DFT results

DFT-PBE gives GaIn5P6 (space group Pm) (uniaxial strain ε = -1.5% along [010]) a calculated energy band gap of 0.8 eV. DFT-PBEsol gives MoO9W2 (space group Cmmm) a calculated energy band gap of 0.2 eV. As measured, BiClS (Pnma) has a band gap of 1.9 eV (powder). r2SCAN+D4 gives demicheleite-(Cl) (BiClS) a calculated energy band gap of 2.1 eV. DFT-PBEsol predicts that InNPb2 (space group Cmcm) has a calculated energy band gap of 0.0 eV.